DFT results

Q: What does DFT (r2SCAN) give for tetragonal Al3Zr?
A: The rigidity modulus is 92 GPa and the Young modulus is 215 GPa.
In experiments on it, the Young's modulus is 200 GPa (295 K, Berkovich nanoindentation).

Task: estimate the r2SCAN+rVV10 result for monoclinic In4Te3S2 (C2/m).
Answer: rigidity modulus 23 GPa and Young modulus 60 GPa

Q: What does DFT (r2SCAN) give for monoclinic Mg3BaGeN4 (Cm)?
A: The rigidity modulus is 75 GPa and the Young modulus is 184 GPa.

Task: estimate the DFT (r2SCAN) result for 27R-SiC.
Answer: rigidity modulus 202 GPa and Young modulus 468 GPa
Experiment gives SiC (phase not stated) a shear modulus of 168 GPa (298 K). Experiment gives SiC (α (mainly 6H), P63mc) a Young's modulus of 410 GPa (ceramic, 99.3% dense, sintered with 3700 ppm B, minor graphite).

Task: estimate the r2SCAN+rVV10 result for orthorhombic InCd2AgS4 (Pmn21).
Answer: rigidity modulus 15 GPa and Young modulus 41 GPa

Task: estimate the DFT (r2SCAN) result for orthorhombic InCdPS (Pmn21).
Answer: rigidity modulus 25 GPa and Young modulus 65 GPa

Q: What does DFT-PBEsol give for cementite-type Pd3P?
A: The rigidity modulus is 39 GPa and the Young modulus is 110 GPa.

Task: estimate the DFT (r2SCAN) result for orthorhombic OsNiLa (Imma).
Answer: rigidity modulus 41 GPa and Young modulus 113 GPa

Q: What does r2SCAN+U give for delafossite AlCuO2 (R-3m)?
A: The rigidity modulus is 83 GPa and the Young modulus is 217 GPa.

Q: What does r2SCAN+U give for monoclinic FeCuNa2O4 (P2/m)?
A: The rigidity modulus is 80 GPa and the Young modulus is 199 GPa.

Task: estimate the DFT (r2SCAN) result for orthorhombic Ta3Ti (Amm2).
Answer: rigidity modulus 53 GPa and Young modulus 146 GPa

Q: What does r2SCAN+D4 give for monoclinic ScAsS3 (P21/m)?
A: The rigidity modulus is 20 GPa and the Young modulus is 50 GPa.

Task: estimate the DFT (r2SCAN) result for Y4Ga4O11 (P1).
Answer: rigidity modulus 73 GPa and Young modulus 185 GPa

Task: estimate the r2SCAN+rVV10 result for rhombohedral SnP2Se3S3 (R3).
Answer: rigidity modulus 16 GPa and Young modulus 39 GPa

Task: estimate the DFT (r2SCAN) result for apatite-type Sr5As3O12F.
Answer: rigidity modulus 36 GPa and Young modulus 93 GPa

Q: What does DFT (r2SCAN) give for tetragonal WTi2Si2 (P4/mbm)?
A: The rigidity modulus is 125 GPa and the Young modulus is 308 GPa.